{"compound": "BaSrZn4O6", "space_group": "C2/m", "method": "TPSSh", "calculated band gap [eV]": 2.39}
{"compound": "Ni6SnPb", "space_group": "Cmmm", "method": "HISS+SOC", "calculated band gap [eV]": 0.00}
{"compound": "AlN", "space_group": "F-43m", "method": "vdW-DF-cx", "calculated band gap [eV]": 3.27, "lab value": "band gap 5.34 eV (zinc blende, indirect)"}
{"compound": "LaScS2", "space_group": "R-3m", "method": "DFT-HSE06", "calculated band gap [eV]": 0.00}
{"compound": "B1 In2 P3", "space_group": "I-4m2, No. 119", "system": "-1% equibiaxial strain in (001)", "method": "DFT-HSE06", "calculated band gap [eV]": 1.07}
{"compound": "Ag1 Ga2 Na1 S2 Te2", "space_group": "C2, No. 5", "method": "DFT-HSE06", "calculated band gap [eV]": 2.23}
{"compound": "Bi2 Co1 O6", "space_group": "P-31m, No. 162", "system": "+2.4% [0001] uniaxial strain", "method": "PBEsol+DMFT", "calculated band gap [eV]": 0.38}
{"compound": "Bi3 Ga1 In2", "space_group": "I-4m2, No. 119", "method": "HSEsol", "calculated band gap [eV]": 0.00}
{"compound": "ordered In0.5Al0.5Te", "space_group": "C2/m, No. 12", "method": "TPSS", "calculated band gap [eV]": 0.87}
{"compound": "Hg2 Se3 Te1 Zn2", "space_group": "Cm, No. 8", "system": "using the Cd2Zn2Se3Te cell parameters", "method": "DFT-HSE06", "calculated band gap [eV]": 0.76}
{"compound": "N1 O2 Ta1 Zn1", "space_group": "I4/mcm, No. 140", "method": "DSH", "calculated band gap [eV]": 1.33}
{"compound": "ordered HgS0.75Te0.25", "space_group": "R3m, No. 160", "method": "DFT-r2SCAN", "calculated band gap [eV]": 0.00}
{"compound": "In2 Ta1", "space_group": "P4/mmm, No. 123", "method": "HSE03", "calculated band gap [eV]": 0.00}
{"compound": "As1 F2 O6 P1 Se1", "space_group": "P3, No. 143", "method": "HSE06+D3", "calculated band gap [eV]": 4.15}
{"compound": "As1 H1 Si1", "space_group": "P3m1, No. 156", "method": "DD-PBE0", "calculated band gap [eV]": 2.71}
{"compound": "AgIn2SbTe2", "space_group": "I-4m2", "method": "rVV10", "calculated band gap [eV]": 0.00}
{"compound": "Au4 V1", "space_group": "I4/mmm, No. 139", "system": "-3% equibiaxial strain in (001)", "method": "rSCAN", "calculated band gap [eV]": 0.00}
{"compound": "B1 Cu1 O1 Se1", "space_group": "Cc, No. 9", "system": "under 6 GPa pressure", "method": "DFT-HSE06", "calculated band gap [eV]": 2.42}
{"compound": "O3 Sb2", "space_group": "P2_1/c, No. 14", "method": "HSE06+D3(BJ)", "calculated band gap [eV]": 3.40, "lab value": "O3 Sb2 (phase not stated): band gap 4.2 eV"}
{"compound": "O4 P1 Tl3", "space_group": "P6_3, No. 173", "method": "DD-r²SCANH", "calculated band gap [eV]": 4.30}
{"compound": "N1 S3 Zn1", "space_group": "C2/m, No. 12", "method": "optB86b-vdW", "calculated band gap [eV]": 0.00}
{"compound": "ordered In0.25Ga0.75N", "space_group": "P-4m2, No. 115", "method": "SCAN0", "calculated band gap [eV]": 2.92, "lab value": "In0.25Ga0.75N (alloy, P63mc): band gap 2.55 eV (film, 105 nm, 295 K, optical transmission)"}
{"compound": "In1 O4 P1", "space_group": "I4_1/amd, No. 141", "method": "DFT-HSE06", "calculated band gap [eV]": 5.16, "lab value": "In1 O4 P1 (orthorhombic, Cmcm): band gap 4.5 eV"}
{"compound": "Ge1 Pd1 S4", "space_group": "P2/m, No. 10", "system": "using the PdGeSe4 cell parameters", "method": "DFT-r2SCAN", "calculated band gap [eV]": 0.54}
{"compound": "Ag2 Ga2 Se3 Te1", "space_group": "R3m, No. 160", "method": "HSE06+D3(BJ)", "calculated band gap [eV]": 0.00}
{"compound": "Sr2CuNi2", "space_group": "Immm", "method": "BEEF-vdW", "calculated band gap [eV]": 0.00}
{"compound": "H2 Te1 Ti1", "space_group": "R-3m, No. 166", "system": "using the HfTeH2 cell parameters", "method": "DFT-HSE06", "calculated band gap [eV]": 0.00}
{"compound": "Cd1 Na1 Te2 Tl1", "space_group": "C2/m, No. 12", "method": "DFT-HSE06", "calculated band gap [eV]": 1.71}
{"compound": "Cs1 F6 Ti1 Tl1", "space_group": "P312, No. 149", "system": "using the CsTlZrF6 cell parameters", "method": "DFT-HSE06", "calculated band gap [eV]": 5.66}
{"compound": "F8 Mg1 Sr1 Zn2", "space_group": "Cmmm, No. 65", "system": "+2.4% biaxial strain in (001), no Poisson relaxation", "method": "B1WC", "calculated band gap [eV]": 6.60}
{"compound": "MoCu4Al", "space_group": "Cmmm", "method": "HISS+SOC", "calculated band gap [eV]": 0.00}
{"compound": "ZrS2", "space_group": "R-3m", "system": "-3% biaxial strain in the (0001) plane", "method": "GW (G₀W₀@r²SCAN)", "calculated band gap [eV]": 1.43, "lab value": "unstrained ZrS2 (1T octahedral layered, P-3m1): band gap 1.68 eV"}